First-principles data

According to r2SCAN, tetragonal NaTi2SbO6 in P4mm has a B_0 of 69 GPa. According to r2SCAN, hexagonal Ta2Fe3Ge in P63/mmc has a B_0 of 191 GPa. According to r2SCAN+rVV10, cubic GaTi3N4 in Pm-3m has a B_0 of 273 GPa. According to r2SCAN, monoclinic KGdPdO3 in C2/m has a B_0 of 86 GPa. At the r2SCAN level, orthorhombic MgIrGa in Pnma shows a B_0 of 119 GPa. At the r2SCAN level, DyHg2Sn in P4/mmm shows a B_0 of 67 GPa. At the r2SCAN level, tetragonal Co5Ni7 in P4/mmm shows a B_0 of 221 GPa. At the r2SCAN+U level, tetragonal sodium cobalt diphosphate (Na2CoP2O7) in P-421m shows a B_0 of 56 GPa. According to r2SCAN, tetragonal ScMgCo4B4 in P4/mmm has a B_0 of 188 GPa. At the r2SCAN+rVV10 level, orthorhombic Ti3BeP2 in Pnma shows a B_0 of 167 GPa. At the r2SCAN level, orthorhombic Y-124 (Ba2YCu4O8) in Cmmm shows a B_0 of 119 GPa. When it is measured, the bulk modulus is 108.4 GPa (powder, synchrotron X-ray diffraction in helium at room temperature). At the r2SCAN level, orthorhombic HfZr2N4 in Pnma shows a B_0 of 223 GPa.